| formula | symmetry | system | lab value | theory | remark | calculated band gap E_g [eV] |
|---|---|---|---|---|---|---|
| 2H-ZnS | - | - | band gap 3.91 eV (2H, 2 K, gap at Gamma) | HSE06@PBE | - | 3.38 |
| FeSb2 | Pnnm | (001) surface, 6.2 Å film | bulk FeSb2 (Pnnm): band gap 0.03 eV (single crystal, thermally activated resistivity) | DFT-r2SCAN | doubtful | 0.00 |
| zinc blende CuCl | - | - | band gap 3.39 eV (γ) | HSE06+D3(BJ) | - | 2.34 |
| Al₂Ga₂Te₂SeS | P3m1 | - | - | GW (G0W0@PBE) | - | 1.32 |
| tetrarooseveltite (BiAsO₄) | - | (001) slab, slab thickness = 11.6 Å | - | DFT-HSE06 | - | 3.91 |
| Nb₂TaCN₂ | Amm2 | - | - | revTPSS | - | 0.00 |
| cubic SrF₂ | Fm3̄m | - | - | PW91 | - | 6.83 |
| Ga₂AlSbAs₂ | Imm2 | - | - | DFT-HSE06 | - | 1.26 |
| (100) ZrTiO₄ surface | C2/m | slab thickness = 18.2 Å | bulk ZrTiO4 (alloy, Pbcn): band gap 3.65 eV (diffuse reflectance at room temperature) | DFT (LDA) | - | 2.96 |
| (112̄0) Mg₂SSe surface | P3m1 | slab thickness = 10.4 Å | - | revTPSS | - | 3.31 |
| Al3GaTe4 | I-42m | - | - | AM05 | - | 0.00 |
| (110) SrZn₂Ag surface | P4/mmm | slab thickness = 12.1 Å | - | RPBE | - | 0.00 |
| tetragonal PbO | - | - | band gap 1.9 eV (tetragonal alpha-PbO, optical measurement) | HSE03 | - | 1.81 |
| Y2InAlO6 | R3 | - | - | DFT-HSE06 | - | 5.04 |
| Mg₂ZnS₃ | P3̄m1 | - | - | HSE06@PBE | - | 2.66 |
| Sc₅InN₆ | C2/m | - | - | DFT-HSE06 | - | 1.59 |
| MoSTe | Cm | - | - | PBE+D3(BJ) | - | 0.67 |
| (001) NiSbSe surface | P2₁3 | slab thickness = 9.0 Å | - | DFT-PBEsol | - | 0.00 |
| InGa₂AlP₄ | Amm2 | - | - | DFT (LDA) | - | 1.00 |
| In3P2As | I-4m2 | - | - | DFT (LDA) | - | 0.00 |
| (010) NaAlO₂ surface | Pna2₁ | slab thickness = 7.1 Å | - | HSE06@PBE | - | 4.60 |
| Sn₂SeS₃ | P3̄m1 | nanosheet, 1L nanosheet | - | r2SCAN+rVV10 | - | 1.51 |
| (112̄0) In₂AlP₃ surface | P3m1 | slab thickness = 6.1 Å | - | HSE06@PBE | - | 1.27 |
| MgZnBr₄ | C2/m | - | - | GLLB-SC | - | 5.32 |
| (001) c-Na₃PS₄ surface | - | slab thickness = 10.4 Å | bulk Na3PS4 (P-421c): band gap 4.05 eV (powder, UV-vis diffuse reflectance) | PBE+D3(BJ) | - | 2.51 |
| InGaAl4N6 | Cm | - | - | r2SCANh | - | 3.52 |
| ZrTiGe2Si2 | C2 | (100) surface, 8.7 Å film | - | DFT-PBE | - | 0.00 |
| NaCl-type AgCl | - | - | band gap 3.0 eV | DFT-PBEsol | - | 0.72 |
| (111) K2PtCl6-type Rb₂WCl₆ surface | - | slab thickness = 5.7 Å | - | DFT-PBEsol | - | 0.00 |
| monoclinic ZrO2 | P21/c | - | band gap 5.3 eV | HSE06@PBE | - | 5.58 |
| (0001) LiZn₃ surface | P6₃/mmc | slab thickness = 6.6 Å | - | DFT-PBEsol | - | 0.00 |
| (001) HfSnO₄ surface | P2₁/c | slab thickness = 5.3 Å | - | DFT-r2SCAN | - | 3.10 |